Q: What does DFT-r2SCAN give for Y4As3Sb (space group Cmmm) (remark: without LO-TO splitting)?
A: The top optical phonon is 210 cm⁻¹.

Q: What does DFT (LDA) give for tetragonal InHg₂CuSe₄ (space group I-4) (remark: without LO-TO splitting)?
A: The top optical phonon is 220 cm⁻¹.

Task: estimate the GAM result for SrO2 (space group Cmcm) (-3% uniaxial strain along [100]) (remark: without LO-TO splitting).
Answer: top optical phonon 829 cm⁻¹
When unstrained SrO2 (I4/mmm) is measured, the highest zone-centre phonon is 865 cm⁻¹ (powder, Raman).

Task: estimate the DFT-PBEsol result for Nb2AlC (space group R3m) (on the lattice of Nb2GaC) (remark: without LO-TO splitting).
Answer: top optical phonon 658 cm⁻¹

Task: estimate the SevenNet-0 (machine-learned potential) result for cubic Fe₄TiSc (space group F-43m) (remark: without LO-TO splitting).
Answer: top optical phonon 350 cm⁻¹

Q: What does DFT-PBEsol give for orthorhombic Ni₂Cr (space group Cmcm) (on the lattice of WNi2) (remark: without LO-TO splitting)?
A: The top optical phonon is 225 cm⁻¹.

Task: estimate the PET-MAD-S 1.6 (machine-learned potential) result for cubic AlCuPdRh (space group F-43m) (at 12 GPa) (remark: without LO-TO splitting).
Answer: top optical phonon 319 cm⁻¹

Task: estimate the DFT-PBEsol result for hexagonal MoMgN₂ (space group P6₃/mmc) (+4.5% shear strain between [0001] and [11-20]) (remark: without LO-TO splitting).
Answer: top optical phonon 791 cm⁻¹

Task: estimate the DFT-PBEsol result for Mg2CdZn3O6 (space group P3m1) (+1.6% biaxial strain in the (10-10) plane, other dimensions held) (remark: without LO-TO splitting).
Answer: top optical phonon 584 cm⁻¹

Q: What does DFT-PBEsol give for monoclinic ordered In₀.₇₅Ga₀.₂₅P₀.₂₅Sb₀.₇₅ (space group Pm) (remark: without LO-TO splitting)?
A: The top optical phonon is 283 cm⁻¹.

Q: What does DFT-r2SCAN give for tetragonal Mg₄Co₂Fe (space group I4/mmm) (on the lattice of FeCo2Al4) (remark: doubtful; without LO-TO splitting)?
A: The top optical phonon is 471 cm⁻¹.

Q: What does MACE-MPA-0 (machine-learned potential) give for trigonal TiNbN (space group P31m) (remark: without LO-TO splitting)?
A: The top optical phonon is 560 cm⁻¹.

Q: What does DFT-HSE06 give for rhombohedral Fe₃Cd₂Si (space group R-3m) (+1.6% biaxial strain in the (0001) plane) (remark: without LO-TO splitting)?
A: The top optical phonon is 393 cm⁻¹.

Q: What does DFT (LDA) give for triclinic BiSb₃P₄Te₄ (space group P1) (remark: without LO-TO splitting)?
A: The top optical phonon is 384 cm⁻¹.

Task: estimate the DFT-r2SCAN result for cubic AlMgCu₆ (space group Fm-3m) (on the lattice of Pt6MgAl) (remark: without LO-TO splitting).
Answer: top optical phonon 244 cm⁻¹

Q: What does MACE-MPA-0 (machine-learned potential) give for orthorhombic WYO₄ (space group Cmmm) (remark: without LO-TO splitting)?
A: The top optical phonon is 772 cm⁻¹.

Task: estimate the GFN1-xTB (tight binding) result for rhombohedral ordered PbSe₀.₈Te₀.₂ (space group R-3m) (at 2 GPa) (remark: without LO-TO splitting).
Answer: top optical phonon 195 cm⁻¹

Task: estimate the DFT-r2SCAN result for trigonal Al₃Ga₂InAs₆ (space group P3m1) (+1.5% biaxial strain in the (0001) plane) (remark: without LO-TO splitting).
Answer: top optical phonon 376 cm⁻¹

Q: What does DFT-r2SCAN give for orthorhombic SnHgCu₂Se₂Te₂ (space group Fmm2) (remark: without LO-TO splitting)?
A: The top optical phonon is 208 cm⁻¹.

Task: estimate the WC result for tetragonal SnLi₂MgTe₄ (space group I-4) (at 1 GPa) (remark: without LO-TO splitting).
Answer: top optical phonon 360 cm⁻¹

Task: estimate the DFT-PBEsol result for tetragonal ordered Hg₀.₅Zn₀.₅SnSb₂ (space group I-4) (+1.5% shear strain between [110] and [001]) (remark: without LO-TO splitting).
Answer: top optical phonon 188 cm⁻¹

Task: estimate the DFT-r2SCAN result for orthorhombic La₂Mg (space group Cmcm) (+1% biaxial strain in the (001) plane, other dimensions held) (remark: without LO-TO splitting).
Answer: top optical phonon 195 cm⁻¹

Q: What does DFT-PBEsol give for VTiSi (space group I4/mmm) (remark: without LO-TO splitting)?
A: The top optical phonon is 422 cm⁻¹.

Task: estimate the DFT-r2SCAN result for monoclinic Mg₃PBr₃ (space group Pm) (remark: without LO-TO splitting).
Answer: top optical phonon 430 cm⁻¹

Q: What does HISS give for Mo2N (space group R-3m) (at 2 GPa) (remark: without LO-TO splitting)?
A: The top optical phonon is 693 cm⁻¹.

Task: estimate the Stillinger-Weber (force field) result for tetragonal ordered Cd₀.₈Hg₀.₂Se₀.₂Te₀.₈ (space group I-4) (+1.2% uniaxial strain along [110]) (remark: without LO-TO splitting).
Answer: top optical phonon 229 cm⁻¹

Q: What does DFT-PBEsol give for orthorhombic ordered InP₀.₈Sb₀.₂ (space group Imm2) (-1.2% biaxial strain in the (100) plane) (remark: without LO-TO splitting)?
A: The top optical phonon is 334 cm⁻¹.

Q: What does DFT-PBEsol give for tetragonal AlFeMnMo (space group P4mm) (+2.4% biaxial strain in the (100) plane) (remark: without LO-TO splitting)?
A: The top optical phonon is 351 cm⁻¹.

Q: What does MACE-MPA-0 (machine-learned potential) give for tetragonal Pb₂Mn (space group I4/mcm) (+4.5% shear strain between [110] and [001]) (remark: without LO-TO splitting)?
A: The top optical phonon is 114 cm⁻¹.

Task: estimate the DFT-r2SCAN result for monoclinic Pb₂SiGe₂ (space group Cm) (remark: without LO-TO splitting).
Answer: top optical phonon 354 cm⁻¹

Q: What does DFT-PBEsol give for monoclinic Zn₂Cd₄SeS₃Te₂ (space group C2) (-4.5% biaxial strain in the (001) plane) (remark: without LO-TO splitting)?
A: The top optical phonon is 299 cm⁻¹.

Q: What does DFT-r2SCAN give for KTlTeSe4 (space group Cm) (+2.4% biaxial strain in the (001) plane) (remark: without LO-TO splitting)?
A: The top optical phonon is 257 cm⁻¹.